Computed values

Calculations on W6AlSiC4 (P-6m2) with PBEsol yield a unit-cell edge length a of 3.065 Å, a c-axis lattice parameter of 17.86 Å, a density of 13.78 g/cm3, an avg. NN distance r<sub>NN</sub> of 2.219 Å, a minimum distance from W to its nearest neighbors of 2.094 Å and a longest center-to-vertex distance in the W coordination polyhedron of 2.188 Å.
As measured, ZrH (P42/mmc) has a = 3.243, c = 4.948 Å (diffraction). Calculations on gamma-zirconium monohydride with PBEsol yield a unit-cell edge length a of 3.188 Å, a c-axis lattice parameter of 4.997 Å, a density of 6.031 g/cm3 and an avg. NN distance r<sub>NN</sub> of 2.025 Å.
Calculations on monoclinic Sn<sub>3</sub>Ge<sub>2</sub>SiN<sub>8</sub> (Pm) ([100] axis strained uniaxially by -1.5%) with PBE yield a unit-cell edge length a of 8.147 Å, a length of lattice vector b of 3.256 Å, a c-axis lattice parameter of 8.335 Å, a density of 5.393 g/cm3, an avg. NN distance r<sub>NN</sub> of 1.895 Å and a minimum distance from N to its nearest neighbors of 1.745 Å.
With PBE, we obtain for orthorhombic Mo<sub>2</sub>Ru<sub>5</sub>Co (Amm2) (+2% (010) biaxial strain) a unit-cell edge length a of 4.393 Å, a length of lattice vector b of 5.374 Å, a c-axis lattice parameter of 9.613 Å, a density of 11.06 g/cm3, an avg. NN distance r<sub>NN</sub> of 2.664 Å and a minimum distance from Ru to its nearest neighbors of 2.623 Å.
With PBE, we obtain for Ge3Si3N8 (P-6) (+1.5% biaxial strain in the (0001) plane) a unit-cell edge length a of 8.004 Å, a c-axis lattice parameter of 2.998 Å, a density of 4.135 g/cm3, an avg. NN distance r<sub>NN</sub> of 1.788 Å, a minimum distance from N to its nearest neighbors of 1.759 Å and a longest center-to-vertex distance in the N coordination polyhedron of 1.890 Å.
With PBEsol, we obtain for rhombohedral MgScGaO<sub>4</sub> (R3m) ([0001] axis strained uniaxially by +1%) a unit-cell edge length a of 3.290 Å, a c-axis lattice parameter of 25.30 Å, a density of 4.265 g/cm3, an avg. NN distance r<sub>NN</sub> of 1.973 Å, a minimum distance from O to its nearest neighbors of 1.900 Å and a longest center-to-vertex distance in the O coordination polyhedron of 2.155 Å.
With PBEsol, we obtain for tetragonal Sr<sub>2</sub>ZrSnO<sub>6</sub> (I4/m) ([001] axis strained uniaxially by -0.8%) a unit-cell edge length a of 5.733 Å, a c-axis lattice parameter of 8.192 Å, a density of 5.934 g/cm3, an avg. NN distance r<sub>NN</sub> of 2.163 Å, a minimum distance from Sn to its nearest neighbors of 2.040 Å and a longest center-to-vertex distance in the Sn coordination polyhedron of 2.065 Å.
Calculations on Ti7Pt15Ni6 (P-3m1) with PBE yield a unit-cell edge length a of 5.496 Å and a c-axis lattice parameter of 15.46 Å.